Benchmark for C6H8NO3P (P21)

### Volume
| source | value | notes |
|---|---|---|
| experiment | 9.73 Å³/atom | 200 K, diffraction |
| r2SCAN+rVV10 | 9.4 Å³/atom | calculated |